DFT results

| Formula | Space group | Functional | V/N [A^3/atom] | measured |
|---|---|---|---|---|
| Ta4V4Pd | Cm | PBEsol | 15.3 | - |
| Sc6Ag5Sn | Immm | PBEsol | 19.8 | - |
| rutile-type WO2 | - | r2SCAN+SOC | 11.0 | WO2 (P21/c): volume = 11.09 Å³/atom (diffraction) |
| NaBa4Ta3O12 | Im-3m | HSE06 | 14.2 | - |